Simulation summary

Task: estimate the DFT-HSE06 result for Co2LaSiGe (space group I4mm).
Answer: cell volume per atom 16.2 Å^3/atom

Q: What does DFT-r2SCAN give for Al2Ga3AsSb4 (space group R3m) (-0.8% uniaxial strain along [0001])?
A: The cell volume per atom is 27.8 Å^3/atom.

Q: What does Tersoff (force field) give for Ge3Si (space group P3m1)?
A: The cell volume per atom is 21.9 Å^3/atom.

Q: What does MS-B86bl give for GaIn3Y4Se2 (space group Pm)?
A: The cell volume per atom is 25.1 Å^3/atom.

Task: estimate the AM05 result for HgGeF6 (space group R-3).
Answer: cell volume per atom 12.9 Å^3/atom

Task: estimate the r2SCAN+rVV10 result for PdCo3Ni2 (space group P-6m2) (-1% biaxial strain in the (11-20) plane).
Answer: cell volume per atom 11.3 Å^3/atom

Task: estimate the HSEsol result for AlFeMnMo (space group P4mm) (+2.4% biaxial strain in the (100) plane).
Answer: cell volume per atom 12.5 Å^3/atom

Q: What does HSEsol give for Ca2Ga2In (space group Immm)?
A: The cell volume per atom is 24.5 Å^3/atom.

Task: estimate the DFT-r2SCAN result for CrBaF6 (space group R-3m) (+0.5% biaxial strain in the (0001) plane).
Answer: cell volume per atom 14.0 Å^3/atom
As measured, unstrained CrBaF6 (R-3m) has a volume of 13.83 Å³/atom (diffraction).

Task: estimate the GAM result for RbCsS2 (space group Imm2).
Answer: cell volume per atom 41.4 Å^3/atom

Task: estimate the DFT (LDA) result for Mn3V (space group Pm-3m).
Answer: cell volume per atom 10.7 Å^3/atom

Q: What does r2SCAN+D4 give for CdMgAt4 (space group I4_1/a)?
A: The cell volume per atom is 44.2 Å^3/atom.

Q: What does DFT-r2SCAN give for SrBa3O3 (space group R3m)?
A: The cell volume per atom is 30.4 Å^3/atom.

Task: estimate the PBEsol+D3 result for HgCd3S2Se2 (space group P3m1).
Answer: cell volume per atom 26.0 Å^3/atom

Task: estimate the PET-OMat-S+D3(BJ) (machine-learned potential) result for Te2As2S (space group R-3m).
Answer: cell volume per atom 24.8 Å^3/atom

Task: estimate the r2SCAN+D3(BJ)-ATM result for Ti5Ta2 (space group I4/mmm).
Answer: cell volume per atom 17.2 Å^3/atom

Task: estimate the TM result for Li3NbS3Te (space group R3m) (-1% biaxial strain in the (0001) plane) (remark: doubtful: the cell isn't fully relaxed).
Answer: cell volume per atom 27.2 Å^3/atom

Q: What does DFT-HSE06 give for ZnCd3S2Te2 (space group P3m1) (at 3 GPa)?
A: The cell volume per atom is 27.2 Å^3/atom.

Q: What does OFR2 give for CdPO2Cl (space group P2_1/m)?
A: The cell volume per atom is 16.1 Å^3/atom.

Task: estimate the Stillinger-Weber (force field) result for Cd4SSe2Te (space group R3m).
Answer: cell volume per atom 28.4 Å^3/atom

Q: What does rigid-ion Morse (force field) give for cuprite (cuprous oxide) (+3% biaxial strain in the (110) plane)?
A: The cell volume per atom is 13.1 Å^3/atom.
In experiments on unstrained Cu2O (Pn-3m), the volume is 12.96 Å³/atom (diffraction).

Q: What does DFT-PBEsol give for La2AsSb (space group P4/mmm)?
A: The cell volume per atom is 31.1 Å^3/atom.

Q: What does DFT-r2SCAN give for RhKSSe (space group R3m)?
A: The cell volume per atom is 21.6 Å^3/atom.

Q: What does MACE-MPA-0 (machine-learned potential) give for antiperovskite tetracobalt nitride?
A: The cell volume per atom is 10.1 Å^3/atom.